tetragonal CaTiO3 (space group I4/mcm), +1.6% uniaxial strain along [100] by r2SCAN → average volume per atom 11.3 Å3/atom; vs measured: unstrained CaTiO3 (I4/mcm): volume = 11.76 Å³/atom (298 K, diffraction)
BeRb₄AsP (space group Cm) by PET-MAD-S 1.6 (machine-learned potential) → average volume per atom 37.0 Å3/atom
intermetallic PtCo₂Pd (space group P3m1) by PET-OMat-S (machine-learned potential) → average volume per atom 13.4 Å3/atom
molybdenum titanium tin selenide MoTiSn₂Se₈ (space group C2/m) by r2SCAN → average volume per atom 25.5 Å3/atom
intermetallic Pd₃Pt₃NiSn (space group Amm2) by r2SCAN → average volume per atom 15.1 Å3/atom
intermetallic Fe₂Pd₃Pt₂Ni (space group Amm2), under uniaxial strain of -1.5% in the [010] direction by EAM (force field) → average volume per atom 13.4 Å3/atom
Li2BaSiSTeSe2 (space group Cm) by r2SCAN → average volume per atom 26.1 Å3/atom
intermetallic ScRhSn (space group Pnma) by r2SCAN+SOC → average volume per atom 19.4 Å3/atom
cobalt cadmium mercury silicide Co₆CdHg₂Si₃ (space group Cmmm) by PBEsol → average volume per atom 12.4 Å3/atom
strontium yttrium fluoride SrY₂F₈ (space group P4/mmm) by SevenNet-l3i5 (machine-learned potential) → average volume per atom 16.0 Å3/atom
Y2CoNi4Si3 (space group P-4m2) by PBEsol → average volume per atom 14.4 Å3/atom
intermetallic HfZr₄Zn (space group P4/mmm) by PET-OMat-S (machine-learned potential) → average volume per atom 21.7 Å3/atom
neptunium silicide NpSi₂ (space group C2/c) by PET-OMat-S (machine-learned potential) → average volume per atom 18.1 Å3/atom
ordered CuGa₀.₅Al₀.₅Se₂ (space group Aem2) by SG4 → average volume per atom 21.4 Å3/atom
Si4CSn3 (space group Pmm2) by GFN1-xTB (tight binding) → average volume per atom 21.4 Å3/atom
intermetallic Cu₈Al₃ (space group C2/m) by PBEsol → average volume per atom 12.1 Å3/atom
Cu₂Ge₂PBi₃ (space group C2) by PET-MAD-S 1.6 (machine-learned potential) → average volume per atom 26.1 Å3/atom
P₄SeO₇ (space group P-1), at a pressure of 8 GPa by PET-OMAD-S+D3(BJ) (machine-learned potential) → average volume per atom 11.7 Å3/atom
CB4Cl6O (space group R3m) by r2SCAN+rVV10 → average volume per atom 20.7 Å3/atom; vs measured: volume = 22.69 Å³/atom (292 K, diffraction)
intermetallic WAg (space group Pm-3m), at a pressure of 9 GPa by EAM (force field) → average volume per atom 16.0 Å3/atom
C6H16Cu2N2O12 (space group P-1), at 0.5 GPa by MACE-MPA-0+D3(BJ) (machine-learned potential) → average volume per atom 9.4 Å3/atom; vs measured: C6H16Cu2N2O12 (P-1) at ambient pressure: volume = 9.22 Å³/atom (293 K, diffraction)
AlGaBSb₃ (space group Cm) by PBEsol → average volume per atom 24.8 Å3/atom
intermetallic La₄Tl₃ (space group R-3) by PBEsol → average volume per atom 30.1 Å3/atom
HBr phase III by r2SCAN+D3(BJ) (remark: doubtful) → average volume per atom 22.0 Å3/atom; vs measured: volume = 23.36 Å³/atom (diffraction)